Simulation summary

Within PBEsol, Mo₃Al₂ in P4/mbm (at 10 GPa) is found to have a theoretical Eg of 0.00 eV.

ordered Ba₀.₅Ca₀.₅Cu₄P₂ in C2/m (+1.5% biaxial strain in the (100) plane, other dimensions held) was studied in r2SCAN, where its near-Fermi-level density of states (DOS, window half-width ≈ 0.4 eV) equals 0.335 states/eV per atom, its ΔE vs. the undeformed cell equals 3.742 meV/atom and its average in-plane stress (tensile positive) equals 2.410 GPa.

Ba₄Sn in I4/m was studied in PET-OMAD-S (machine-learned potential) (remark: doubtful: it relaxed to a cell whose proportions differ from the given one's by over 8%), where its formation energy per atom equals -0.30 eV atom⁻¹.

TiSi (titanium monosilicide) in P4/mmm was studied in HSE06, where its cell volume per atom equals 14.3 Å^3/atom.

Within r2SCAN, TiNbSn₂As₂ in P4mm is found to have a near-Fermi-level density of states (DOS, window half-width ≈ 0.2 eV) of 0.295 states/eV per atom.

CuGeF₄ in C2/c was studied in HSE06 (remark: doubtful), where its average electron effective mass equals 2.94 m_0.

Within LDA, Ti₂NbHfSi₄ in Pmmm is found to have a formation energy per atom of -0.55 eV atom⁻¹.

Within WC, TiRh₄Zn₂Ge in P4/mmm (+2% biaxial strain in the (001) plane) is found to have a near-Fermi-level density of states (DOS, window half-width ≈ 0.2 eV) of 0.344 states/eV per atom.

Ca2Fe2Pb2C in C2/m was studied in r2SCAN, where its lattice constant a equals 11.37 Å, its b lattice parameter equals 4.223 Å, its lattice parameter c equals 7.458 Å, its theoretical density equals 7.207 g cm⁻³, its ⟨dNN⟩ equals 2.261 Å and its cell angle beta (conventional cell) equals 127.3 degrees.

Cd₆S₄SeTe in P3m1 was studied in PET-OMat-S (machine-learned potential), where its GH equals 15.58 GPa, its Hill Young's modulus EH equals 42.12 GPa, its C11 equals 68.66 GPa, its C12 equals 38.40 GPa, its C13 equals 33.19 GPa and its C33 equals 79.06 GPa.

Within r2SCAN+D3(BJ), C₁₄H₈Fe₂N₆O₄S₄ in P-1 (at 4 GPa) is found to have a theoretical Eg of 1.51 eV.

Ta₂MnPt₉ in P4/mmm was studied in r2SCAN, where its theoretical density equals 19.41 g cm⁻³, its ⟨dNN⟩ equals 2.743 Å, its lattice constant a equals 3.964 Å, its lattice parameter c equals 11.83 Å and its ⟨dNN⟩ (Ta site, 12-fold coordination) equals 2.789 Å.

Within HSE06+D3(BJ), C₈H₅ClN₄ in P-1 (at 4.5 GPa) (remark: doubtful: the cell isn't fully relaxed) is found to have a theoretical Eg of 3.25 eV.

HgSnAs in C2 was studied in OFR2, where its theoretical Eg equals 0.00 eV.

ordered SnSe₀.₄Te₀.₆ in Immm (on the lattice of Pb5Se2Te3) was studied in HSE06, where its theoretical Eg equals 0.24 eV.

Co3Pd2 in P4/mmm (on the lattice of Co3Ni2) was studied in r2SCAN+rVV10, where its net spin moment equals 1.23 μB per atom.

In the lab, CdIn2O4 (Fd-3m) shows a volume of 13.75 Å³/atom (diffraction). spinel CdIn2O4 in Fd-3m was studied in r2SCAN, where its cell volume per atom equals 14.0 Å^3/atom.

Within r2SCAN, MoFe₄Au in F-43m (-2% biaxial strain in the (001) plane) (remark: doubtful) is found to have a theoretical Eg of 0.00 eV.

Within r2SCAN, Hf₃In in P6₃/mmc is found to have a spectral reflectance at 589 nm of 49.30 %, an index of refraction n for 589 nm light of 2.863, an index of refraction n for 193 nm light of 1.681 and an extinction coefficient k at 193 nm of 2.046.

Within PBEsol, Pt₂Ni₃B₂ in C2/m (at 3 GPa) is found to have a spectral reflectance at 589 nm of 59.93 %, an index of refraction n for 589 nm light of 2.541, an extinction coefficient k at 589 nm of 3.582, an index of refraction n for 193 nm light of 1.945 and an extinction coefficient k at 193 nm of 1.689.

C₁₂H₁₆HgN₂S₈ in C2/m was studied in PET-OMAD-S+D3(BJ) (machine-learned potential), where its lowest zone-center optical phonon frequency (negative if imaginary) equals -40.96 cm^-1.

strontium carbide-II in C2/c was studied in PET-OMat-S (machine-learned potential), where its GH equals 10.53 GPa, its Hill Young's modulus EH equals 29.26 GPa, its Poisson's ratio from the Hill-averaged bulk and shear moduli equals 0.389, its longitudinal sound velocity vl (polycrystalline) equals 4.278 km s⁻¹, its isotropic aggregate VS equals 1.822 km s⁻¹ and its Debye temperature ΘD from the average sound velocity equals 227.9 K.

MoPSb in Cmc2₁ (-2.4% biaxial strain in the (100) plane) was studied in r2SCAN, where its largest Sb–ligand distance in the first coordination shell equals 2.763 Å and its lattice strain Δd/d0 of the (100) planes equals 1.855 %.

ordered Rb₀.₅Na₂.₅As in Immm (+0.5% biaxial strain in the (010) plane) was studied in HSE06, where its cell volume per atom equals 32.3 Å^3/atom.

CdI2-type nickel dioxide (+1.6% uniaxial strain along [1-100], other dimensions held) was studied in HSE06+D3 (remark: doubtful), where its orientationally averaged effective hole mass (harmonic average) equals 1.833 m_0.

Ag2CoGeSe4 in Pmn21 (spins up-up-down-down) was studied in LDA (remark: doubtful: this method may have relaxed the cell to another structure than the given one), where its net spin moment equals 0.00 μB per atom.

Within PBEsol, a two-dimensional (2D) nanosheet of NpTeO₅ is found to have a ⟨dNN⟩ of 1.863 Å, a separation of the outermost nuclei along the surface normal of 3.534 Å, a lattice constant a of 3.968 Å, a b lattice parameter of 10.93 Å and a ⟨dNN⟩ (Te site, 3-fold coordination) of 1.947 Å.

Within r2SCAN, epsilon-tricobalt nitride (spins alternating (0001) planes) is found to have a cell volume per atom of 9.7 Å^3/atom.

TiN₂O₆F₂ in P-3m1 was studied in SevenNet-0+D3(BJ) (machine-learned potential) (remark: without LO-TO splitting), where its top zone-centre optical mode equals 1121 cm^-1.

In experiments on Li2PtAl (F-43m), the volume is 13.47 Å³/atom (diffraction). Li₂PtAl in F-43m was studied in OFR2, where its cell volume per atom equals 13.6 Å^3/atom.

Within PBEsol, SnNi₂AuIn₂ in Cmmm is found to have a cell volume per atom of 18.4 Å^3/atom.

NbPt3 in I4/mmm (-1.2% biaxial strain in the (001) plane) was studied in PBEsol, where its theoretical Eg equals 0.00 eV.